Formula & Symmetry & Case & Theory & Remark & Calculated lowest direct band-gap energy E$_{dir}$ [eV] & measured \\
\hline
ordered BaS$_{0.2}$Se$_{0.8}$ & Immm & - & LDA & - & 1.936 & - \\
PS & C2/c & - & HSE06+D3 & - & 3.201 & - \\
Ba2LaTaO6 & R-3 & - & DSH & - & 6.511 & - \\
PtLi$_{2}$O$_{3}$ & C2/m & at 15 GPa & HSEsol & - & 3.914 & PtLi2O3 (C2/m) at ambient pressure: band gap = 2.3 eV (UV-visible reflectance) \\
Ga$_{2}$CaSe$_{4}$ & P$\bar{4}$2m & - & AM05 & - & 1.217 & - \\
Al4NP2As & P-4m2 & - & HSE06 & - & 1.682 & - \\
BaAl2ZrO6 & P-3m1 & on the lattice of PbAl2ZrO6 & B1WC & - & 3.730 & - \\
AlBr2I & P-1 & at 2 GPa & DD-PBE0 & - & 5.114 & - \\
HgN2 & C2/m & - & WC & - & 1.133 & - \\
ordered In$_{0.8}$Ga$_{0.2}$P & I$\bar{4}$ & uniaxial strain ∥ [100]: -3% & N12-SX & - & 1.718 & unstrained In0.8Ga0.2P (alloy, F-43m): band gap = 1.54 eV (single crystal, 300 K, direct, absorption) \\
ordered Cd$_{0.25}$Zn$_{0.75}$WO$_{4}$ & P2 & - & r2SCAN & - & 3.402 & - \\
MgK$_{2}$H$_{3}$F & Immm & - & PBEsol & - & 3.772 & - \\
CrMo$_{2}$S$_{2}$Se$_{4}$ & P3m1 & (0001) biaxial strain, ε = -2% & HSEsol & not the ground state; doubtful: the gap is so narrow that the bands may be crossed or inverted & 0.064 & - \\
ZnLiCsTe$_{2}$ & I$\bar{4}$m2 & - & HLE16 & - & 2.431 & - \\
Zn$_{7}$S$_{3}$Te$_{4}$ & Imm2 & sheared by +1.5% between the [001] and [100] axes & DD-r2SCANH & - & 1.740 & - \\
CsCl$_{2}$ & C2/m & - & HSE06 & - & 4.097 & - \\
B1 CdS & - & uniaxial strain ∥ [111]: -1% & HSE06 & - & 2.547 & unstrained CdS (P63mc): band gap = 2.4 eV (bulk) \\
antiperovskite SnCa$_{3}$O & - & - & r2SCAN0 & - & 1.267 & - \\
AgP$_{2}$ & P2$_{1}$/c & (100) plane strained biaxially by +2%, remaining dimensions unchanged & DSH & - & 1.355 & - \\
YTeH & P$\bar{6}$m2 & uniaxial strain ∥ [0001]: -3.6% & r2SCAN+rVV10 & - & 1.745 & - \\
AuLaO2 & R-3m & - & HSE06 & - & 3.874 & - \\
cubic Ca2Sn & Fm-3m & +2% uniaxial strain along [001] & DD-RSH-CAM & - & 1.073 & unstrained Ca2Sn (Pnma): band gap = 0.9 eV (298 K) \\
Li$_{3}$BN$_{2}$ & P4$_{2}$/mnm & at 10 GPa & HSE06 & - & 5.343 & - \\
ordered AuAlSe$_{1.5}$S$_{0.5}$ & Pm & - & r2SCAN+D3(BJ) & - & 2.154 & - \\